PBEsol run on intermetallic TiAu2 [I4/mmm], biaxial ε∥ = -2.4%, (100) plane finished: density of electronic states g(E) within roughly 0.2 eV on either side of the Fermi level = 0.559 states/eV per atom, Fermi velocity averaged over the Fermi surface = 2.090 10⁵ m/s, spin polarization ratio near the Fermi energy = 24.04 %, largest local magnetic moment (spin contribution) = 0.209 μB, strain energy Es = 6.443 meV/atom, mean in-plane stress σ∥ (positive = tensile) = -2.994 GPa
r2SCAN run on D019 AlZr3 finished: average volume per atom = 21.1 A^3/atom [experiment: AlZr3 (Pm-3m): volume 21.18 Å³/atom (diffraction)]
r2SCAN run on scandium yttrium gallium nitride Sc2YGaN4 [R3m] finished: E_f = -1.56 eV/atom
SevenNet-l3i5 (machine-learned potential) run on intermetallic ZrMn4Cu [F-43m] finished: average volume per atom = 12.6 A^3/atom
optB86b-vdW run on TaPt2S3Se3 [P3m1], -1.6% uniaxial strain along [1-100] finished: density of electronic states g(E) within roughly 0.2 eV on either side of the Fermi level = 0.248 states/eV per atom
PBEsol run on intermetallic Ta4RhAu3 [I4/mmm] (remark: without LO-TO splitting) finished: maximum zone-center phonon frequency (no LO-TO splitting) = 198 cm^-1
r2SCAN run on TlPbBr3 [R3c] finished: E_f = -1.13 eV/atom
r2SCAN run on titanium niobium molybdenum nitride Ti2NbMoN2 [Imm2] finished: density of electronic states g(E) within roughly 0.2 eV on either side of the Fermi level = 0.850 states/eV per atom, intraband plasma frequency ωp (isotropic average) = 2.857 eV, direction-averaged ρλ = 13.61 10⁻¹⁶ Ω m²
revTPSS run on cadmium hafnium nitride CdHfN2 [R-3m] finished: calculated smallest direct gap = 2.030 eV
BLYP run on lithium tantalum bismuth oxide Li2TaBiO6 [R3], biaxial ε∥ = +1%, (0001) plane finished: calculated smallest direct gap = 1.851 eV
vdW-DF-cx run on YInO3 (yttrium indium oxide) [Pna21] (remark: doubtful: it includes the strain energy of another functional's geometry) finished: E_f = -2.74 eV/atom
LAK run on intermetallic Mo2PtRh [Pmm2] (remark: doubtful: it includes the strain energy of another functional's geometry) finished: E_f = -0.24 eV/atom
PET-OMat-S (machine-learned potential) run on Na3VO4 (trisodium vanadate) [P-43m] finished: average volume per atom = 15.4 A^3/atom
HSE06+BSE run on CsKH2I4 [I422], at 0.5 GPa finished: lowest direct exciton binding energy = 0.674 eV, E_opt (first bright exciton) = 4.109 eV, n_BSE(589 nm) = 2.116
PET-MAD-S 1.6 (machine-learned potential) run on cesium lithium cadmium sulfide CsLiCdS2 [P3m1] finished: C44 = 21.41 GPa, ν_VRH = 0.262, longitudinal sound velocity vl (polycrystalline) = 3.891 km/s, vt (polycrystal) = 2.210 km/s, elastic-constant Debye temperature TD = 246.5 K
PBEsol run on intermetallic YGa [Cmcm] finished: bulk modulus K = 73 GPa
EV93 run on yttrium silver selenide YAgSe2 [P-3m1] finished: mean high-frequency relative permittivity = 8.827, mean long-wavelength refractive index = 2.971
PET-OMAD-S (machine-learned potential) run on LiNa2BN2 [I4/mmm] (remark: doubtful: the cell is unstable against strain in DFT) finished: C11 = 68.28 GPa, C12 = 23.76 GPa, C13 = 40.33 GPa, C33 = 151.1 GPa, C44 = -83.85 GPa
r2SCAN run on intermetallic Mg3VRh4 [P4/mmm] finished: average volume per atom = 14.3 A^3/atom
LDA run on ordered Hf0.5Ti0.5S2 [C2/c] (remark: doubtful: the gap is so narrow that the bands may be inverted) finished: electron effective mass m* = 0.59 m0
optB88-vdW run on ordered SrMgSi0.5Ge0.5 [P4mm], -0.75% axial strain in the [110] direction finished: density of electronic states g(E) within roughly 0.2 eV on either side of the Fermi level = 0.103 states/eV per atom, strain energy Es = 0.394 meV/atom, tension-positive uniaxial stress = -0.574 GPa
WC run on intermetallic TiPtNiZn [I-4m2] (remark: doubtful: the average over energy may be far from the value at the Fermi level itself, and can even change the other way) finished: density of electronic states g(E) within roughly 0.2 eV on either side of the Fermi level = 0.621 states/eV per atom
RPA@r²SCAN run on intermetallic RuPd [P-3m1] finished: E_f = 0.03 eV/atom
r2SCAN run on InAl4As2P3 [R3m] finished: calculated band gap = 1.61 eV